## WYbBa2O6 (No. 225)
r2SCAN meta-GGA results
net magnetization: 0.00 μB/atom

## Sc2Se3 (No. 12)
r²SCAN+rVV10 results
mean atomic volume: 23.8 Å3/atom

## NiCoUSi2 (No. 129)
r2SCAN meta-GGA results
maximum magnetic moment on an individual atom: 2.13 μB
saturation magnetisation μ_0M_s: 0.09 T
absolute value of the spin polarization at EF: 34 %
ferromagnetic stabilization energy relative to the lowest competing magnetic order: -66 meV per magnetic atom

## TiLi3RbO4 (No. 2)
HSE06 hybrid DFT results
calculated minimum direct band gap: 6.33 eV

## LiZnSb (F-43m)
r2SCAN meta-GGA results
calculated density: 5.27 g/cm³
signed distance to the hull of all other phases (positive above): -47 meV atom⁻¹
experiment: LiZnSb (GaGeLi type, P63mc): density 5.222 g/cm³

## Ir2KO6 (No. 162)
r2SCAN meta-GGA results
calculated density: 6.25 g/cm³
E_coh per atom: 4.56 eV/atom
DOS at the Fermi level: 0.13 per eV per atom

## AlCr(BO3)2 (R-3), double counting: following, kelvin: 600
PBEsol+DMFT at 600 K, paramagnetic results
paramagnetic DFT+DMFT gap: 3.5 eV
maximum single-axis long-lived local moment of the paramagnetic phase from DMFT: 3.0 μB
highest DMFT-calculated instantaneous local moment along the quantization axis: 3.11 μB

## NiCs2SbAs (No. 11)
r2SCAN meta-GGA results
net magnetization: 0.00 μB/atom

## NaCsS (No. 198)
r2SCAN meta-GGA results
E_f: -1.22 eV/atom

## NiMn2(BO3)2 (Pnnm)
r²SCAN+U results
E_f: -2.22 eV/atom

## BiCaNa (No. 216)
r²SCAN+rVV10 results
calculated minimum direct band gap: 1.58 eV

## IrSn3I3 (No. 214)
r2SCAN meta-GGA results
calculated density: 7.02 g/cm³
signed distance to the hull of all other phases (positive above): 207 meV atom⁻¹
E_coh per atom: 3.19 eV/atom
DOS at the Fermi level: 0.36 per eV per atom

## HgBiOSF (No. 129)
optB86b-vdW results
net magnetization: 0.00 μB/atom

## AgCr(SO4)2 (C2/m)
r²SCAN+U results
mean atomic volume: 12.5 Å3/atom

## AlBr3 (No. 14)
r²SCAN+D4 results
E_f: -1.23 eV/atom
experiment: formation enthalpy -527.2 kJ/mol, or -1.366 eV/atom (monoclinic, 298 K)

## Fe3Sm4GeO12 (No. 1)
HSE06 hybrid DFT results
mean atomic volume: 13.6 Å3/atom

## NiGeTe (No. 14), spin-unpolarized
r2SCAN meta-GGA results
calculated density: 7.52 g/cm³
E_coh per atom: 3.77 eV/atom
DOS at the Fermi level: 0.231 per eV per atom

## NiLaSrO4 (No. 107)
r²SCAN+rVV10 results
calculated density: 6.49 g/cm³
signed distance to the hull of all other phases (positive above): -12 meV atom⁻¹
E_coh per atom: 5.93 eV/atom
DOS at the Fermi level: 0.07 per eV per atom

## TaRbB2O6 (No. 31)
DD-r²SCANH with spin-orbit coupling results
calculated energy gap: 6.88 eV

## Co8O9 (No. 162)
r²SCAN+U results
mean atomic volume: 9.9 Å3/atom

## KLuC2O6 (No. 15)
r²SCAN+rVV10 results
incompressibility: 71 GPa

## KPF6 (R-3m)
DFT (PBE) results
calculated density: 2.61 g/cm³
signed distance to the hull of all other phases (positive above): -159 meV atom⁻¹
E_coh per atom: 4.19 eV/atom
experiment: KPF6 (phase not stated): density 2.591 g/cm³

## Pt3Mn (No. 194)
r2SCAN meta-GGA results
maximum magnetic moment on an individual atom: 4.09 μB
saturation magnetisation μ_0M_s: 0.93 T
absolute value of the spin polarization at EF: 20 %
ferromagnetic stabilization energy relative to the lowest competing magnetic order: 27 meV per magnetic atom
experiment: Pt3Mn (Cu3Au (L1_2) type, Pm-3m): saturation magnetisation 0.804 T (80 K); Pt3Mn (Pm-3m): ordered moment 3.6 μB (for Mn)

## AuKRbAs (No. 59)
HSE06 hybrid DFT results
calculated minimum direct band gap: 1.53 eV

## In4Zr (No. 65)
r2SCAN meta-GGA results
mean atomic volume: 23.3 Å3/atom

## TaLiS2 (No. 187)
HSE06 hybrid DFT results
calculated minimum direct band gap: 1.63 eV

## Mg3B2N4 (No. 72)
r2SCAN meta-GGA results
ε_elec from r2SCAN: 2.96

## VNa3O2F4 (No. 7)
r2SCAN meta-GGA results
calculated density: 3.12 g/cm³
signed distance to the hull of all other phases (positive above): 1 meV atom⁻¹
E_coh per atom: 4.58 eV/atom

## Hf3Co4Cu2Al3 (P-3m1)
r2SCAN meta-GGA results
E_f: -0.48 eV/atom

## NaSbSe2 (No. 9)
r2SCAN meta-GGA results
calculated density: 4.44 g/cm³
signed distance to the hull of all other phases (positive above): 12 meV atom⁻¹
E_coh per atom: 2.91 eV/atom
experiment: NaSbSe2 (β, NaCl type, high-temperature modification, Fm-3m): density 4.73 g/cm³ (X-ray density)

## Rh2NpSb2 (No. 139)
DFT (PBE) results
maximum magnetic moment on an individual atom: 3.98 μB
saturation magnetisation μ_0M_s: 0.00 T
absolute value of the spin polarization at EF: 0.0 %
ferromagnetic stabilization energy relative to the lowest competing magnetic order: -41 meV per magnetic atom

## InNaP2 (No. 4)
r²SCAN+rVV10 results
mean atomic volume: 25.1 Å3/atom